Calculated properties

According to r2SCAN, Hf8C3N4 (C2/m, No. 12) has a volume of 12.7 Å³ per atom.
At the r2SCAN level, Ca3VN3 (Cmcm, No. 63) shows a volume of 15.8 Å³ per atom. In experiments on Ca3VN3 (Cmcm), the volume is 16.02 Å³/atom (diffraction).